Computed values

Q: What does HSEsol give for rutile HfO2 (P4_2/mnm, no. 136)?
A: The theoretical smallest direct gap is 5.407 eV.
Measurements on HfO2 (phase not stated) find a smallest direct gap of 5.9 eV.

Task: estimate the DFT-r2SCAN result for the (110) surface of ZrCoBi (F-43m) (4.4 Å film).
Answer: conduction band minimum below the vacuum level 3.6 eV

Task: estimate the r²SCAN+rVV10 result for Ti2N2ClBr (Pmm2) (remark: doubtful).
Answer: average electron effective mass 0.40 m_0

Q: What does r²SCAN+D3(BJ)-ATM give for a 2D sheet of 4H-GaSe (3 layers)?
A: The directional harmonic mean hole mass ⟨1/mh*⟩⁻¹ is 2.062 m_0.

Task: estimate the DFT (LDA) result for Al7AsSb6 (R3m, no. 160).
Answer: heat of formation -0.2 eV per atom

Q: What does DFT-PBEsol give for the (001) face of B20 MnSi (6.7 Å film)?
A: The work function Φ is 4.4 eV.

Task: estimate the optB88-vdW result for a 2D sheet of α-SnO (1 layer).
Answer: theoretical energy band gap 3.0 eV
As measured, SnO (P4/nmm) has an optical gap of 4.2 eV (nanostructure, 1 layer, electron energy-loss onset).

Task: estimate the PET-MAD-S 1.6 (machine-learned potential) result for ordered ZnSe0.5S0.25Te0.25 (Pmm2, no. 25).
Answer: bulk modulus 59 GPa